| compound | space group | theory | remark | result | observed |
|---|---|---|---|---|---|
| CdHTeF | P63, hexagonal | the Wannier-Mott model (on r2SCAN's masses and permittivity) | - | exciton binding energy in the hydrogenic Wannier model 0.068 eV; Wannier exciton Bohr radius a_X 20.7 Å | - |
| CaThF6 | P321, trigonal | HSE06 | - | calculated lowest direct bandgap 7.82 eV; bandgap calculated with spin–orbit coupling (SOC) 7.76 eV; crystal density 6.03 g/cc; formation energy ΔE_cp relative to the most competing phases 83 meV/atom | - |
| Ti2NbP2H2 | R-3m, rhombohedral | r2SCAN | the magnetic order is undecided | largest site-resolved magnetic moment 0.12 μB; μ_0M_s 0.08 T; spin polarization ratio at the Fermi energy (absolute value) 7 %; E(lowest non-FM order) − E(FM) 1.2 meV per magnetic atom | - |
| KGa2H2Te | Cm | G0W0 from r2SCAN (with r2SCAN's spin-orbit coupling added) | - | calculated E_g^dir (G0W0+SOC) 2.01 eV; calculated difference between the direct and fundamental band gaps (G0W0+SOC) 0.00 eV | - |
| MnP-type palladium monogermanide | - | r2SCAN | - | volume per atom 16.1 Å³/atom | volume 15.75 Å³/atom (diffraction) |
| α-quartz GeO2 | P3121 | DD-RSH-CAM with spin-orbit coupling | - | calculated excess of the smallest direct bandgap over the fundamental bandgap at the DD-RSH-CAM level 0.03 eV | - |
| RaAl4 | I4/mmm, tetragonal | r2SCAN | - | calculated band gap E_g 0.00 eV | - |
| marcasite-type iron diphosphide | - | PBEsol | - | crystal density 5.31 g/cc | density 5.11 g/cm³ (loellingite, 298 K) |
| Sr2Mg3Cd | R-3m | phonons alone in r2SCAN, at 300 K | - | electron λ_mfp (300 K, r2SCAN) 7.9 nm | - |
| CaSiN2 | Cc | r2SCAN | - | crystal density 3.28 g/cc; cohesive energy per atom 5.51 eV atom⁻¹ | - |
| lanthanum oxyselenide | P-3m1, trigonal | r2SCAN | - | formation energy from the elements -3.40 eV atom⁻¹ | - |
| Li7Lu2Ir3 | P4/mmm, tetragonal | r2SCAN | - | formation energy from the elements -0.34 eV atom⁻¹ | - |
| paraelectric lead bismuth niobate | - | r2SCAN | or more | m*_e along the heaviest axis 50 m_0; maximum eigenvalue of the hole effective-mass tensor 50 m_0 | - |
| Ba2CaMoO6 | Fm-3m | r2SCAN with independent particles and HSE06's gap, at 589 nm | - | birefringence at 589 nm (if below the direct band gap) 0.000; refractive index n at 589 nm (below the direct band gap) 2.22 | - |
| potassium auride | Fm-3m, cubic | r2SCAN, averaged at 300 K | - | mean hole effective mass m_h* 2.69 m_0 | - |
| FrH | Fm-3m | HSE06 | - | calculated lowest direct bandgap 2.75 eV | - |
| SnNbS2 | P63/mmc, hexagonal | r2SCAN+rVV10 | - | volume per atom 20.9 Å³/atom | volume 20.78 Å³/atom (diffraction) |
| chalcopyrite copper indium ditelluride | - | r2SCAN | - | maximum eigenvalue of the hole effective-mass tensor 0.52 m_0; hole density-of-states effective mass 1.31 m_0; vertical energy spacing from the valence band edge to the next band below 0.00 eV; minimum VB1–VB2 splitting over states near the VBM 0.00 eV; mean effective mass m* of the heavier charge carrier 0.50 m_0 | hole mass 0.158 m_e (chalcopyrite, split-off, optical) |
| GeBrF | P21/c, monoclinic | DD-RSH-CAM with spin-orbit coupling | - | calculated excess of the smallest direct bandgap over the fundamental bandgap at the DD-RSH-CAM level 0.00 eV | - |
| Sr2Ir3Pt | R-3m, rhombohedral | r2SCAN | - | formation energy from the elements -0.49 eV atom⁻¹ | - |
| KNa2Cu3P2 | R-3m | r2SCAN | - | net magnetization 0.00 μ_B/atom | - |
| ordered Cs0.5Li0.5NH2 | P6222, hexagonal | an optimally tuned hybrid (PBE-based, with a spin-orbit correction) | - | calculated direct–fundamental bandgap difference (optimally tuned hybrid functional) 0.05 eV | - |
| AgMgScBr6 | P312, trigonal | r2SCAN | - | electron effective mass m* 4.56 m_0 | - |
| Cs2MgI4 | I4/mmm, tetragonal | r2SCAN+rVV10 | - | calculated lowest direct bandgap 3.52 eV | - |